LiAg3Ru2O6 (space group No. 12), (010)-oriented surface, thickness t = 4.4 Å; PBEsol; theoretical band gap 0.00 eV; vs lab value: bulk LiAg3Ru2O6 (C2/m): band gap = 0.1 eV (powder, optical conductivity)
ordered In0.25Al0.25Ga0.5As0.5P0.5 (space group No. 6); HSE06; theoretical band gap 1.79 eV
V2MoPd (space group No. 123), (110)-oriented surface, thickness t = 8.7 Å; PBEsol; theoretical band gap 0.00 eV
Sr3Tl6AsP5 (space group No. 8); PBEsol; theoretical band gap 0.00 eV
Mn3Co5Ni2 (space group No. 123), (110)-oriented surface, thickness t = 5.2 Å; PBEsol (remark: not the ground state); theoretical band gap 0.00 eV
VMoMnFeAl (space group No. 160), (11-20)-oriented surface, thickness t = 4.1 Å; r2SCAN; theoretical band gap 0.00 eV
AgCd2GaO4 (space group Aem2); SCAN+rVV10; theoretical band gap 0.00 eV
VCoNi2Si5 (space group Imm2), (010) surface, 5.7 Å film; HSE06; theoretical band gap 0.00 eV
ordered Ba2Si0.5Ge0.5 (space group No. 166), (11-20)-oriented surface, thickness t = 11.1 Å; r2SCAN; theoretical band gap 0.16 eV
Fe5C2 (space group C2/c), (001) surface, 7.3 Å film; r2SCAN; theoretical band gap 0.00 eV
Mg5Pt3 (space group No. 140); HSE12s; theoretical band gap 0.00 eV
NaLiZnO2 (space group No. 12), (100)-oriented surface, thickness t = 5.3 Å; HISS; theoretical band gap 4.10 eV
lithium hexafluorophosphate (space group No. 225), (001)-oriented surface, thickness t = 14.6 Å; HSE06; theoretical band gap 10.11 eV
Au3Ag4Sn2 (space group No. 12); PBEsol; theoretical band gap 0.00 eV
RbBa2TaO5 (space group No. 71), (100)-oriented surface, thickness t = 8.1 Å; TASK (remark: doubtful); theoretical band gap 3.20 eV
RuIr8 (space group No. 139); r2SCAN; theoretical band gap 0.00 eV
TaTiCo6 (space group Pmm2); PBEsol+DMFT; theoretical band gap 0.00 eV
CN, (010) film, thickness ≈ 11 Å, Ge substituted for the outermost C; HSE06; theoretical band gap 0.00 eV
Ti5Si (space group No. 65), (100)-oriented surface, thickness t = 7.8 Å; HSE06; theoretical band gap 0.00 eV
RaAg2SiSe4 (space group No. 23); HSE06; theoretical band gap 1.44 eV
Ti3Rh4In (space group C2/m); PBEsol; theoretical band gap 0.00 eV
Mg4PtPdGe2, (11-20) film, about 9 Å thick, with Hg for the outermost Mg; MGGAC; theoretical band gap 0.00 eV
CdGaSbSe (space group No. 160), (11-20)-oriented surface, thickness t = 19.4 Å; HSE06; theoretical band gap 1.34 eV
Mn2CoZn, (110) film, ≈8-Å-thick layer; HSE06; theoretical band gap 0.00 eV
YbAl2Si2 (space group P-3m1), (11-20) surface, 4.1 Å film; HISS+SOC; theoretical band gap 0.98 eV
Fe2Pd7 (space group No. 69); HSEsol; theoretical band gap 0.00 eV
Rb2Cd2OSe2 (space group C2/m), (010) surface, 10.6 Å film; HISS; theoretical band gap 2.82 eV
ZrInSn (space group No. 63), (001)-oriented surface, thickness t = 6.2 Å; r2SCAN; theoretical band gap 0.00 eV
MgMnAu2 (space group No. 225), (110)-oriented surface, thickness t = 9.0 Å; PBEsol+DMFT; theoretical band gap 0.00 eV
Ga4BAs3Sb2 (space group No. 160), (11-20)-oriented surface, thickness t = 4.0 Å; HSE06; theoretical band gap 1.96 eV
CaCo2Si2, (100) film, thickness ≈ 10 Å, Zn substituted for the outermost Co; PBEsol; theoretical band gap 0.00 eV
ordered BiSbS1.5Te1.5 (space group No. 10), sheet, 1-layer; r2SCAN+D3(BJ); theoretical band gap 0.35 eV